## C6 Nb3 Ta2 Ti1 (Pm, #6), Cl-for-C substitution (next to 1 Nb, 4 Ta and 1 Ti), x_Cl = 8.33%
DFT-LDA results
DOS within ~0.4 eV of EF: 0.326 states/eV per atom

## (100)-oriented Mo2 Na3 O6 W1 surface (C2/m, #12), thickness t = 10.1 Å
GGA-PBE results
mean nearest-neighbour distance: 2.083 Å
separation of the film's two opposite outermost atomic planes: 8.878 Å
shortest interatomic distance: 1.778 Å

## (110)-oriented thortveitite-type Cd2As2O7 surface, thickness t = 16.4 Å
MACE-MPA-0 (machine-learned potential) results
γ_surf: 0.35 J/m2

## O1 S3 Zn4 (Pm-3m, #221)
GGA-PBEsol results
theoretical density: 5.410 g/cm^3
mean nearest-neighbour distance: 2.429 Å
a: 4.859 Å
average bond length from O to its 6 closest atoms: 2.429 Å
average bond length from S to its 6 closest atoms: 2.429 Å

## Al3 Co1 (P4/mmm, #123), Au-for-Co substitution, 1 in every 8 substituted
GGA-PBEsol results
DOS within ~0.4 eV of EF: 0.473 states/eV per atom

## Hf2 O9 Pb3 Ti1 (P3m1, #156)
GGA-PBEsol results
volume: 13.4 Å³ per atom

## (110)-oriented Cl1 Rb1 surface (Pm-3m, #221), thickness t = 16.5 Å
PBE+D3(BJ) results
CBM depth below vacuum: 1.12 eV
experiment: Cl1 Rb1 (Fm-3m): electron affinity = 0.5 eV (film, photoelectric yield with synchrotron radiation)

## (10-10)-oriented cinnabar-type HgTe surface, thickness t = 5.5 Å
GGA-PBE results
theoretical Eg: 0.20 eV
experiment: bulk HgTe (F-43m): band gap = 0.0 eV (300 K)

## TiHfCN (P4/mmm), neutral N-on-C antisite, under -1% of biaxial strain in the (001) plane (on the ordered crystal's own axes), 32-atom cell
GGA-PBEsol results
mean outward relaxation of the nearest neighbours around the defect: 0.016 Å
maximum change in position of a host atom: 0.030 Å

## (11-20)-oriented 4H-ZnS surface, thickness t = 5.7 Å
GGA-PBEsol results
CBM depth below vacuum: 3.47 eV
experiment: ZnS (zincblende, F-43m): electron affinity = 3.9 eV

## β-InSe (P6_3/mmc, #194), 2D sheet, 1-layer slab
DFT-LDA results
CBM depth below vacuum: 4.73 eV
experiment: InSe (layered, R3m): electron affinity = 4.45 eV (few layers)

## ilmenite-type MnNiO3 (R-3), (0001) surface, 18.2 Å film
GGA-PBE results
remark: not the ground state; doubtful
mean nearest-neighbour distance: 1.917 Å
separation of the film's two opposite outermost atomic planes: 16.64 Å
shortest interatomic distance: 1.842 Å